When Ag2HgSnS4 (I-42m) is calculated with PBEsol, the volume is 23.9 Å³ per atom.
When SrCuAgGeS3Se (P1) (at 8 GPa) is calculated with PBEsol, the volume is 18.7 Å³ per atom.
When orthorhombic ZnSiPSb (No. 24) is calculated with LDA, the volume is 22.1 Å³ per atom.
We ran r²SCAN on rhombohedral Ba₂LaTaO₆ (No. 148) and found that its volume is 16.2 Å³ per atom.
We ran rev-vdW-DF2 on trigonal Zr₃S₄Se₂ (No. 157) and found that its volume is 23.6 Å³ per atom.
We ran Stillinger-Weber (force field) on monoclinic Cd₂Hg₂Se₂STe (No. 6) and found that its volume is 28.5 Å³ per atom.
We ran LDA on orthorhombic SiTe₂ (No. 72) (-1.5% equibiaxial strain in (001)) and found that its volume is 30.0 Å³ per atom.
When NbTaW4 (Cmmm) is calculated with optB86b-vdW, the volume is 16.5 Å³ per atom.
When zincblende CdSe (ε_[111] = -1.6%, uniaxial) is calculated with PET-OMat-S (machine-learned potential), the volume is 29.7 Å³ per atom. In experiments on unstrained CdSe (P63mc), the volume is 28.05 Å³/atom (diffraction).
We ran LDA on tetragonal HfTiPdCu (No. 99) and found that its volume is 15.3 Å³ per atom.
We ran PET-OMat-S (machine-learned potential) on tetragonal Mg₅CdZn₄Sn₂ (No. 139) (+2.4% equibiaxial strain in (001)) and found that its volume is 20.5 Å³ per atom.
We ran PBEsol on orthorhombic NaYLuF₇ (No. 38) and found that its volume is 16.2 Å³ per atom.
We ran PET-OMAD-S (machine-learned potential) on monoclinic Sn₂O₃ (No. 14) (-2.25% equibiaxial strain in (001)) and found that its volume is 13.5 Å³ per atom.
We ran PET-OMAD-S (machine-learned potential) on AlRhF6 (R-3) and found that its volume is 11.3 Å³ per atom.
We ran MS-B86bl on hexagonal MgHf₄InN₂ (No. 187) and found that its volume is 16.9 Å³ per atom.
When orthorhombic SiCl₂ (No. 62) is calculated with r2SCAN+D3(BJ)-ATM, the volume is 27.8 Å³ per atom. When SiCl2 (C2/c) is measured, the volume is 30.35 Å³/atom (293 K, diffraction).
We ran MACE-MPA-0 (machine-learned potential) on tetragonal BaHgIn₃ (No. 119) and found that its volume is 30.6 Å³ per atom.
We ran BEEF-vdW on orthorhombic KInSe (No. 63) and found that its volume is 34.0 Å³ per atom.
When RhAlCl6 (C2) is calculated with SevenNet-0+D3(BJ) (machine-learned potential), the volume is 22.4 Å³ per atom.
We ran PBEsol on SiSn (P63mc) (-2% biaxial strain in the (0001) plane) and found that its volume is 26.1 Å³ per atom.
We ran PET-MAD-S 1.6 (machine-learned potential) on orthorhombic In₄GaN₅ (No. 71) and found that its volume is 12.0 Å³ per atom.
We ran HSE06+D3(BJ) on rhombohedral SiSTe (No. 166) and found that its volume is 21.0 Å³ per atom.
We ran PBEsol on hexagonal PtAuAg₂ (No. 187) and found that its volume is 16.2 Å³ per atom.
When orthorhombic Ga₅Sb₃Se₃ (No. 25) is calculated with LDA, the volume is 26.9 Å³ per atom.